First-principles data

When CuAl2-type Ta2Ni is calculated with EAM (force field), the volume is 15.4 Å³/atom. In experiments on Ta2Ni (I4/mcm), the volume is 15.55 Å³/atom (diffraction). We ran DFT-HSE06 on Ta3In (P4/mmm, #123) and found that its volume is 18.7 Å³/atom. We ran DFT-HSE06 on Ag2CdSiSeTe3 (Cm, #8) and found that its volume is 30.2 Å³/atom. When TaRh5Ga4 (P4/mmm, #123) is calculated with DFT-PBEsol, the volume is 13.8 Å³/atom. We ran SevenNet-0 (machine-learned potential) on Mg3HfZr2Ni3 (Amm2, #38) (remark: doubtful: it relaxed to a cell whose proportions differ from the given one's by over 8%) and found that its volume is 17.4 Å³/atom. When ordered Sn0.5Ge0.5Pb3 (P-42m, #111) is calculated with PET-OMAD-S (machine-learned potential), the volume is 38.0 Å³/atom. When Y5Zn (P4/mmm) is calculated with MACE-MPA-0 (machine-learned potential), the volume is 29.3 Å³/atom. When FeNiTe (P-3m1, #164) is calculated with rVV10, the volume is 18.4 Å³/atom. When Hf3Ti2In (Cmmm) is calculated with DFT-PBEsol, the volume is 19.7 Å³/atom. We ran r2SCAN+SOC on BaCu2Si (P63/mmc, #194) and found that its volume is 21.2 Å³/atom. We ran PET-MAD-S 1.6 (machine-learned potential) on ordered LiCu3Zr0.5Ti0.5Te4 (F-43m, #216) and found that its volume is 25.7 Å³/atom. We ran DFT-r2SCAN on Ca2Pb4Te2Se3S (Pmmm) and found that its volume is 30.1 Å³/atom. We ran rVV10 on Cu2RhI6 (R-3) and found that its volume is 30.0 Å³/atom. We ran DFT-PBEsol on SrCu3 (P63/mmc, #194) and found that its volume is 19.2 Å³/atom. When TiIr2In (P4/mmm, #123) is calculated with DFT-r2SCAN, the volume is 15.9 Å³/atom. We ran DFT-HSE06 on Y2MnAsO8 (I-4m2) and found that its volume is 13.0 Å³/atom. When NaFeH3 (P63/mmc) is calculated with PET-OMat-S (machine-learned potential), the volume is 10.3 Å³/atom. We ran PET-OMat-S (machine-learned potential) on RuIr2Co (Cm, #8) and found that its volume is 13.5 Å³/atom. When Cu6Ru6NbIr3 (P3m1, #156) is calculated with PET-OMat-S (machine-learned potential), the volume is 13.7 Å³/atom. We ran MACE-MPA-0 (machine-learned potential) on HfNbAg (P4/nmm) and found that its volume is 19.1 Å³/atom. When Ni5Pt3Sn8 (C2/m, #12) is calculated with DFT-r2SCAN, the volume is 18.3 Å³/atom. We ran MACE-MPA-0 (machine-learned potential) on RhPd5Au3 (Imm2, #44) and found that its volume is 16.2 Å³/atom. When AgCuAlGaSe2Te2 (C2) is calculated with PET-MAD-S 1.6 (machine-learned potential), the volume is 26.0 Å³/atom. We ran r2SCAN+rVV10 on NaLiMnI3Br (P1, #1) and found that its volume is 36.5 Å³/atom. We ran EAM (force field) on Ti3MoPt (Cmcm) and found that its volume is 16.8 Å³/atom. When ordered InSe0.75S0.25 (P1, #1) is calculated with HSE06+D3 (remark: doubtful: it relaxed to a cell whose proportions differ from the given one's by over 8%), the volume is 27.6 Å³/atom. When Pd2Te (I4/mmm) is calculated with DFT-PBEsol, the volume is 17.3 Å³/atom. When Cs2Rb2OAt2 (I4/mmm, #139) is calculated with DFT-r2SCAN, the volume is 45.3 Å³/atom. When CaTaIr (P4/nmm) is calculated with DFT-PBEsol, the volume is 23.0 Å³/atom. We ran DFT-PBEsol on ScB4 (P4/mbm) and found that its volume is 9.3 Å³/atom. We ran MACE-MPA-0 (machine-learned potential) on ordered Zn0.75Cd0.25Se2 (R-3, #148) and found that its volume is 22.8 Å³/atom. We ran DFT-HSE06 on Mg2AgInS4 (Fmm2) and found that its volume is 23.6 Å³/atom.